Simulation summary

With PET-MAD-S 1.6 (machine-learned potential), we obtain for Ga2AlBP3Sb (space group P3m1) (-0.75% biaxial strain in the (0001) plane) an atomic volume of 19.7 Å^3/atom.

With rVV10, we obtain for ReF6 (space group R-3) (at 2 GPa) an atomic volume of 12.7 Å^3/atom.

Calculations on Mg2Ga2Te2Se3 (space group P-3m1) with SevenNet-l3i5+D3(BJ) (machine-learned potential) yield an atomic volume of 24.9 Å^3/atom.

With r2SCAN, we obtain for TaCoNi2 (space group Amm2) (-1.5% biaxial strain in the (001) plane) an atomic volume of 11.6 Å^3/atom.

Calculations on AlSBr (space group R3m) with PET-OMAD-S+D3(BJ) (machine-learned potential) yield an atomic volume of 23.2 Å^3/atom.

With vdW-DF-cx, we obtain for Ba2CdB2O6 (space group R-3m) an atomic volume of 13.4 Å^3/atom.

Calculations on CaMgSb (space group I4/mmm) (-1% uniaxial strain along [001]) with BEEF-vdW yield an atomic volume of 27.2 Å^3/atom.

With r2SCAN, we obtain for ZnRh2Se4 (space group C2/m) an atomic volume of 19.5 Å^3/atom.

Calculations on Sr2IrPtGa4 (space group Amm2) (-0.75% biaxial strain in the (001) plane) with PBEsol yield an atomic volume of 20.9 Å^3/atom.

Calculations on Pd6Se (space group R-3m) (+2% uniaxial strain along [1-100]) with r2SCAN yield an atomic volume of 15.4 Å^3/atom.

Calculations on CuCN (space group P6mm) (-1.2% biaxial strain in the (11-20) plane) with SCAN+rVV10 yield an atomic volume of 14.2 Å^3/atom.

With rVV10, we obtain for C18H8B2N4O4 (space group P-1) an atomic volume of 11.1 Å^3/atom. When it is measured, the volume is 11.64 Å³/atom (173 K, diffraction).

With LDA, we obtain for CaPb3 (space group Pm-3m) an atomic volume of 27.8 Å^3/atom. In the lab, it shows a volume of 29.25 Å³/atom (diffraction).

With PET-MAD-S 1.6 (machine-learned potential), we obtain for Ni3N (space group P6322) an atomic volume of 9.6 Å^3/atom.

With PET-MAD-S 1.6 (machine-learned potential), we obtain for HfTi3Sn2 (space group P-6m2) an atomic volume of 19.1 Å^3/atom.

With r2SCAN, we obtain for La6SbBi5 (space group C2/m) an atomic volume of 36.6 Å^3/atom.

Calculations on Ti2WB2 (space group P4/mbm) with HSE12s yield an atomic volume of 11.4 Å^3/atom.

Calculations on CoNiMn2 (space group P-6m2) with MACE-MPA-0 (machine-learned potential) yield an atomic volume of 10.7 Å^3/atom.

Calculations on NiAgCuAl5 (space group P3m1) with r2SCAN yield an atomic volume of 14.9 Å^3/atom.

With rSCAN, we obtain for Mg2C3 (space group C2/m) an atomic volume of 10.7 Å^3/atom.

With PBEsol+D3, we obtain for BaSrCa2Bi2O (space group I4mm) an atomic volume of 28.6 Å^3/atom.

With HSE12, we obtain for HfTi2Cr2N5 (space group R3m) (+0.8% biaxial strain in the (0001) plane) an atomic volume of 9.7 Å^3/atom.

With HSE06, we obtain for MoMn2Al5 (space group I4/mmm) (remark: doubtful) an atomic volume of 14.8 Å^3/atom.

With PBEsol, we obtain for Sc3VCo4 (space group R-3m) an atomic volume of 13.9 Å^3/atom.

With EAM (force field), we obtain for Au3Ag4 (space group Immm) (+0.75% uniaxial strain along [100]) an atomic volume of 16.8 Å^3/atom.

Calculations on Y8C2BiSb3 (space group Amm2) with PBEsol yield an atomic volume of 25.1 Å^3/atom.

With rev-vdW-DF2, we obtain for Bi4Se3Te3 (space group R3m) (+1.6% uniaxial strain along [11-20]) an atomic volume of 31.9 Å^3/atom.

Calculations on Pd7Al (space group Fm-3m) with r2SCAN yield an atomic volume of 14.7 Å^3/atom.

Calculations on rock-salt GeSe (space group Fm-3m) with rev-vdW-DF2 yield an atomic volume of 22.4 Å^3/atom. When GeSe (Pnma) is measured, the volume is 22.57 Å³/atom (diffraction).

With PBEsol, we obtain for Ti5C2N3 (space group Immm) (+1.5% biaxial strain in the (001) plane) an atomic volume of 9.7 Å^3/atom.

With r2SCAN, we obtain for LuInSc2Tl4Se8 (space group C2/m) (at 2 GPa) an atomic volume of 26.0 Å^3/atom.

Calculations on In4O3 (space group I4/mmm) with MACE-MPA-0 (machine-learned potential) yield an atomic volume of 17.3 Å^3/atom.